- Tl$_3$PBr$_6$ in Fm$\bar{3}$m: B3LYP calculated band gap 1.64 eV
- CaBa$_2$TeO$_6$ in Fm$\bar{3}$m: DFT (PBEsol) calculated band gap 3.26 eV
- cubic perovskite lead titanate, optimization started from an orthorhombic Pmmm cell: GW (G0W0 from PBE) calculated band gap 2.83 eV
- PbCdO$_2$ in P4/mmm: DFT (PBE) calculated band gap 0.00 eV
- MoWSe$_2$Te$_2$ in P$\bar{6}$m2, +1% (0001) biaxial strain, out-of-plane dimension fixed: PBE+D3(BJ) calculated band gap 0.43 eV
- lanthanum lutetium oxide (LaLuO$_3$) in R$\bar{3}$c: MS2 calculated band gap 4.18 eV; vs experiment: LaLuO3 (Pnma): optical gap 5.6 eV (at an unstated temperature, on a single crystal)
- SnSSe, 2D form, ε$_{yy}$ = +1.5%, other strain components zero, y in-plane and ⊥ shortest lattice vector: HSE06@PBE calculated band gap 1.61 eV
- ZrTiSi4 in F222: AM05 calculated band gap 0.00 eV
- scandium aluminate (ScAlO$_3$) in R3c, +2% uniaxial deformation along [1$\bar{1}$00]: DFT (PBEsol) calculated band gap 4.66 eV
- cesium iodide (CsI) in Fm$\bar{3}$m: hybrid DFT (HSE06) calculated band gap 4.89 eV; vs experiment: CsI (Pm-3m): band gap 6.2 eV
- In$_2$Zn$_3$S$_6$ in P3m1: hybrid DFT (HSE06) calculated band gap 0.71 eV; vs experiment: band gap 2.8 eV (optical absorption)
- antifluorite sodium sulfide in Fm$\bar{3}$m, under biaxial strain of +0.8% in the (001) plane: GW (G0W0 from PBE) calculated band gap 4.10 eV
- MgO in Fm-3m, +3% biaxial strain in the (111) plane: HSE06@PBE calculated band gap 5.82 eV; vs experiment: unstrained MgO (Fm-3m): band gap 7.8 eV (direct)
- LiC in Immm, under biaxial strain of -1.2% in the (001) plane: HSE06@PBE calculated band gap 4.43 eV
- LaYTa2S8 in Cm: revPBE calculated band gap 0.35 eV
- TiMoRu2 in P4/mmm: LAK calculated band gap 0.00 eV
- Ag$_2$KPS$_4$ in I$\bar{4}$2m, constrained to the KAg$_2$SbS$_4$ lattice: DFT (LDA) calculated band gap 0.85 eV; vs experiment: unstrained Ag2KPS4 (I-42m): band gap 2.92 eV (powder, optical absorption edge)
- Zn$_2$SSe in Cm, [001]–[010] shear strain: +3.6%: HSE06@PBE calculated band gap 2.72 eV
- Cu$_5$Ni$_3$ in Cm, under biaxial strain of +2.25% in the (001) plane: revPBE calculated band gap 0.00 eV
- Sr$_4$As$_2$O in I4/mmm, constrained to the Sr$_4$P$_2$O lattice: HSE06@PBE calculated band gap 1.87 eV
- Zn$_3$Mg$_2$S$_4$Se in R3m: DFT (PBE) calculated band gap 1.76 eV
- Sn$_3$HfO$_8$ in C222: mBJ calculated band gap 4.35 eV
- AlIn$_2$P$_2$Sb in P3m1: DFT (r2SCAN) calculated band gap 0.00 eV
- tetragonal zirconium oxysulfide in P4/nmm: DFT (PBEsol) calculated band gap 0.69 eV